First-principles data

At the DD-RSH-CAM level, Ga3AlN4 in P-43m (+0.8% uniaxial strain along [001]) shows a calculated energy band gap of 4.05 eV. Experiment gives Ga3AlN4 (alloy, P63mc) a band gap of 3.95 eV (film, 106 nm, 300 K, spectroscopic ellipsometry).